{"formula": "Mg2TiSiN4", "sg": "Pmn21", "case": "+1.5% biaxial strain in the (001) plane", "xc": "HSE06+BSE", "binding energy of the lowest direct exciton [eV]": 0.624, "refractive index at 589 nm with excitons": 2.423}
{"formula": "Mn2GeSe4", "sg": "I-42m", "case": "ε_[001] = -0.8%, uniaxial", "xc": "HSE12s", "computed band gap [eV]": 2.1}
{"formula": "C14 TiCr2", "sg": "P6_3/mmc", "lab value": "volume = 14.05 Å³/atom (diffraction)", "xc": "PET-MAD-S 1.6 (machine-learned potential)", "volume [Å³/atom]": 13}
{"formula": "Sn2TiSe3Te3", "sg": "P3m1", "xc": "r2SCAN+rVV10", "reflectance at 589 nm [%]": 33.42, "refractive index at 589 nm": 3.100, "refractive index at 193 nm": 1.384, "extinction coefficient at 193 nm": 2.072}
{"formula": "Mn2CoGe", "sg": "P4/mmm", "xc": "PBEsol", "bulk modulus [GPa]": 204}
{"formula": "CdMnO3", "sg": "I4/mcm", "xc": "r2SCAN", "remark": "not the ground state", "density [g/cm³]": 6.961, "mean distance to the nearest neighbour [Å]": 1.985, "lattice constant a [Å]": 5.209, "lattice constant c [Å]": 7.573, "mean distance from the Mn site to its 6 nearest neighbours [Å]": 1.902}
{"formula": "Cr4AlN3", "sg": "P6_3/mmc", "xc": "HSE06", "largest spin moment on one atom [μB]": 2.881}
{"formula": "Ba2SnAs2", "sg": "Immm", "xc": "PBEsol", "volume [Å³/atom]": 30}